Computed values

Formula  Space group  Case  Theory  Remark  Result  expt.
As5 Sb1  #8  -  DFT (PBEsol)  -  D_calc 6.122 g/cm3; average distance from each atom to its closest neighbor 2.563 Å; a 13.05 Å; b lattice parameter 3.887 Å; lattice constant c 5.682 Å; ∠(a, c) of the conventional cell 110.9 deg  -
Al2 Lu1 Ni1  #63  -  MACE-MPA-0 (machine-learned potential)  -  mean atomic volume 16.9 Å3/atom  -
Mg1 S2 Zn1  #156  3/3 superlattice  HSE06 hybrid DFT  -  compression modulus 66 GPa  -
Ag2 In1 S4 Sc1  #17  2/2 superlattice  r2SCAN meta-GGA  -  mean atomic volume 24.4 Å3/atom  -
LuOBr  -  sheet, two layers, parallel, Br over Br  HISS+SOC  -  ionization energy 8.22 eV  -
Cu2 Ga2 Hf1 Zr1  #187  2/2 superlattice  DFT (PBEsol)  -  θ_D from the mean sound velocity 373.9 K  -
Hf3 Sn1  #223  -  HSEsol  -  average DOS within approximately ±0.4 eV of the Fermi level 0.897 states/eV per atom  -
C49 TiSi2  Cmcm  -  vdW-DF2  -  average DOS within approximately ±0.4 eV of the Fermi level 0.290 states/eV per atom  -
Co1 Ga1 Mn2  #216  -  MS-PBEl  doubtful: the run may have ended in a false, metastable or unconverged electronic or spin state  optical reflectivity at a wavelength of 589 nm 51.23 %; index of refraction at 589 nm 3.310; k at 589 nm 2.927; index of refraction at 193 nm 1.633; k at 193 nm 1.807  -
Cd1 Co1 Mg1 Nd2  #123  -  MVS  doubtful  average DOS within approximately ±0.4 eV of the Fermi level 1.729 states/eV per atom; spin polarization P close to the Fermi level 65.20 %; largest on-site spin moment 3.356 μ_B  -
Hg2 In1 Li1 S2 Se2  #5  1/1 superlattice  MACE-MPA-0 (machine-learned potential)  -  shear modulus (VRH average) 14.71 GPa; Young's modulus (Voigt–Reuss–Hill average) 38.90 GPa; highest zone-center phonon frequency of the computed cell 342.2 cm⁻¹; isotropic Poisson ratio (VRH) 0.322; longitudinal sound speed in the polycrystalline material 3.120 km/s; v_t (polycrystal) 1.599 km/s  -
PbAt2  -  sheet, two layers, turned 180°, At over a deeper At  HSE06 hybrid DFT  -  calculated E_g 2.49 eV  -
WC-type tantalum(IV) carbide  -  -  MS-PBEl  -  average DOS within approximately ±0.4 eV of the Fermi level 0.737 states/eV per atom  -
Ti3Hf  P63/mmc  -  r2SCAN meta-GGA  -  D_calc 7.206 g/cm3; average distance from each atom to its closest neighbor 2.917 Å; a 6.025 Å; lattice constant c 4.723 Å; mean bond length at the Hf site for 12-fold coordination 2.989 Å  -
Ag1 Al2 La1 Pd2  #164  -  r2SCAN meta-GGA  -  calculated E_g 0.00 eV  -
Co4 Cu1 Rh1 Ti2  #123  1/1 superlattice  DFT (PBEsol)  -  magnetic moment per atom 0.11 Bohr magnetons per atom  -
InN  F-43m  -  SevenNet-0 (machine-learned potential)  -  mean atomic volume 16.2 Å3/atom  InN (P63mc): volume = 15.39 Å³/atom (diffraction)
As1 Ga4 P2 Sb1  #8  1/1 superlattice  DFT (PBEsol)  -  mean atomic volume 22.7 Å3/atom  -
LaScZr2P4  P2/m  1 + 1 superlattice  r2SCAN meta-GGA  -  calculated E_g 0.00 eV  -
Al2 As1 Sb1  #65  1/1 superlattice  PET-OMAD-S (machine-learned potential)  -  shear modulus (VRH average) 19.74 GPa; Young's modulus (Voigt–Reuss–Hill average) 52.70 GPa; highest zone-center phonon frequency of the computed cell 355.6 cm⁻¹; isotropic Poisson ratio (VRH) 0.335; theoretical Vickers hardness (H_v, empirical model) 2.981 GPa; longitudinal sound speed in the polycrystalline material 4.556 km/s  -
zinc monoselenide  -  -  DFT (PBEsol)  -  compression modulus 65 GPa  bulk modulus = 64.9 GPa (polycrystal, ultrasonic pulse-echo overlap)
Co1 Zr2  #139  -  r2SCAN meta-GGA  -  average DOS within approximately ±0.4 eV of the Fermi level 0.801 states/eV per atom; spin polarization P close to the Fermi level -12.27 %; largest on-site spin moment 1.576 μ_B  -
Mo1 S8 Ta2 Zr1  #8  -  r2SCAN+D3(BJ)  -  a 25.13 Å; b lattice parameter 3.337 Å; lattice constant c 5.818 Å; D_calc 5.633 g/cm3; average distance from each atom to its closest neighbor 2.454 Å; ∠(a, c) of the conventional cell 103.3 deg  -
Al2 In2 N3 P1  #160  -  r2SCAN meta-GGA  -  mean atomic volume 14.9 Å3/atom  -